Simulation summary

* ZrTiSnS6 (#148), ordered R-3 structure with 100% unlike-atom pairs: rev-vdW-DF2 E_f -1.16 eV per atom
* C16H11N3 (#2), under 1 GPa pressure: M08-SO theoretical Eg (direct) 4.751 eV
* VNbO4 (#11): PBEsol magnetic moment 0.33 μB/atom
* Lu2CCl2 (R-3m): rev-vdW-DF2 me* 0.45 m_e
* ordered Si0.3Ge0.7 (#119), +1.6% uniaxial strain parallel to [100]: PBEsol ΔE vs. the undeformed cell 2.207 meV/atom, σ (uniaxial, tension positive) 2.090 GPa
* HgCd4S3Se2 (Imm2), on the lattice of HgZn4S3Se2: PBEsol me* 0.08 m_e
* ZnIn2Se4 (#111): PBEsol lowest zone-centre optic mode frequency (negative when imaginary) 54.19 cm-1
* Nb3Cr2Mo4 (#164): HSE06 E_f 0.28 eV per atom
* CSe2 (#64): MS-B86bl optical transition energy (median) 3.535 eV
* ordered Hf0.2Ti0.8N (#139), +0.75% uniaxial strain parallel to [110]: PBEsol atomic volume 9.8 Å³/atom
* Pb6Zn4Se4TeS5 (#6): HSE06 theoretical E_gap 1.22 eV
* TiAg (#141): r2SCAN structural energy difference relative to the P4/mmm form -58.22 meV/atom, Poisson's ratio (Hill) 0.326, longitudinal acoustic velocity (polycrystalline average) 4.768 km s⁻¹, transverse sound velocity vt of the polycrystalline aggregate 2.424 km s⁻¹, elastic-constant Debye temperature TD 312.9 K
* ScB3N4 (Cm): r2SCAN atomic volume 8.6 Å³/atom
* Ca2Mg5Si3 (#99), keeping the Sr2Mg5Si3 lattice: r2SCAN theoretical E_gap 0.00 eV
* Na2MoF6 (#162): r2SCAN a-axis length 5.442 Å, unit-cell parameter c 4.639 Å, crystal density 3.572 g/cm^3, mean nearest-neighbor separation 2.036 Å, shortest Na–neighbor distance in the first coordination shell 2.266 Å, first-shell Na bond distance (max.) 2.266 Å
* GdAgO2 (#166): SevenNet-l3i5 (machine-learned potential) atomic volume 17.7 Å³/atom
* In2GaAs3 (#12), (001)-plane biaxial strain: -1%: SevenNet-0 (machine-learned potential) (remark: doubtful: this method may have relaxed the cell to another structure than the given one) atomic volume 23.2 Å³/atom
* SrSiOSe2 (P212121): HSE06 theoretical E_gap 4.35 eV
* Zr2Sn (#194): MACE-MPA-0 (machine-learned potential) (remark: without LO-TO splitting) highest phonon wavenumber at q = 0 (without LO–TO splitting) 207 cm-1
* CuSnSb2 (#122), under 4.5 GPa pressure: PBEsol electronic density of states near the Fermi level (within about 0.2 eV) 0.470 states/eV per atom
* BaMoO4 (#141): PET-MAD-S 1.6 (machine-learned potential) stiffness matrix element C44 13.99 GPa, Poisson's ratio (Hill) 0.348, longitudinal acoustic velocity (polycrystalline average) 4.409 km s⁻¹, transverse sound velocity vt of the polycrystalline aggregate 2.131 km s⁻¹, elastic-constant Debye temperature TD 267.0 K [experiment: BaMoO4 (I41/a): Debye temperature = 295 K (calorimetric, relaxation calorimetry at very low temperatures)]
* MoCo3 (#187): r2SCAN (remark: doubtful) E_f 0.24 eV per atom [experiment: MoCo3 (P63/mmc): formation enthalpy = -21.2 kJ/mol (298 K, solid-electrolyte emf data)]
* Ga2TeSe4 (#87): SCAN+rVV10 me* 0.24 m_e
* Cu12Sn3Sb (#42): PET-MAD-S 1.6 (machine-learned potential) E_f 0.05 eV per atom